Computed values

At the r2SCAN level, BiSbO4 (Cmmm) (under 12 GPa) (remark: without LO-TO splitting) shows a highest zone-center phonon of 784 cm⁻¹. Experiment gives BiSbO4 (C2/c) at ambient pressure a highest zone-centre phonon of 783 cm⁻¹ (powder, Raman).
At the PBEsol level, PdCuSn8 (C222) shows a density of 7.940 g/cm³, a mean distance to the nearest neighbour of 2.763 Å, a lattice constant a of 6.364 Å, a lattice constant b of 11.55 Å, a lattice constant c of 6.372 Å and a mean distance from the Cu site to its 8 nearest neighbours of 2.763 Å.
At the PBE level, ordered Sn0.25Si0.75O2 (C2/m) shows a calculated smallest direct gap of 3.052 eV.
According to rVV10, MgPd6Au (P4/mmm) (remark: doubtful: it includes the strain energy of another functional's geometry) has a formation energy of -0.2 eV per atom.